| Crystal | Symmetry | System | Theory | Theoretical band gap [eV] | experiment |
|---|---|---|---|---|---|
| HCdOCl | P63mc | - | GW (G0W0@PBE) | 4.25 | - |
| Al3GaO6 | Cm | - | GW (G0W0@PBEsol) | 5.62 | Al3GaO6 (alloy, R-3c): band gap 7.88 eV (film, XPS energy-loss onset) |
| r-BN | R3m | - | GW (G0W0@PBE) | 5.75 | optical gap 5.95 eV (3-layer polytype, 8 K, micro-photoluminescence) |
| WTeO6 | P4/mbm | - | HSE06@PBE | 1.97 | - |
| TaV2ReS8 | P2/m | - | rev-vdW-DF2 | 0.00 | - |
| alpha-Si3N4 | P31c | - | HSEsol | 5.96 | optical gap 5.6 eV (powder, diffuse reflectance edge) |
| Mg2Zn2SeTe3 | Fmm2 | -0.5% uniaxial strain along [100] | HSE06@PBE | 2.29 | - |
| rock salt ScN | Fm-3m | +4.5% biaxial strain parallel to (001) | DFT-PBE | 0.00 | unstrained ScN (Fm-3m): band gap 0.9 eV |
| rock salt MgO | - | +3% [111] uniaxial strain | DFT-PBEsol | 4.34 | unstrained MgO (Fm-3m): band gap 7.8 eV |
| WMnSb2 | P-3m1 | at a pressure of 3 GPa | LAK | 0.00 | - |
| Cu2GaAlO4 | P-3m1 | - | HSE06+D3(BJ) | 2.87 | CuAl0.5Ga0.5O2 (alloy, R-3m): band gap 2.84 eV (optical absorption) |
| Mg2SSe | P3m1 | - | PBEsol0 | 4.42 | - |